Computed values

| formula | symmetry | case | functional | V/N [Å³ per atom] | observed |
|---|---|---|---|---|---|
| NbSiC2 | P6_3mc | P = 10 GPa | r²SCAN | 11.8 | - |
| ZrO2 | P42/nmc | - | PET-OMat-S+D3(BJ) (machine-learned potential) | 11.3 | volume = 11.16 Å³/atom (diffraction) |
| ordered Ge0.5Si0.5O2 | Fmmm | P = 6 GPa | GGA-PBE | 19.1 | - |
| NbRu3O8 | R-3 | - | GFN1-xTB (tight binding) | 9.9 | - |